Simulation summary

wurtzite ZnO (P63mc) / PBEsol+U (remark: without LO-TO splitting) / highest optical phonon frequency at Γ 556 1/cm [experiment: highest zone-centre phonon = 551.7 cm⁻¹ (single crystal, 10 K, inelastic neutron scattering)]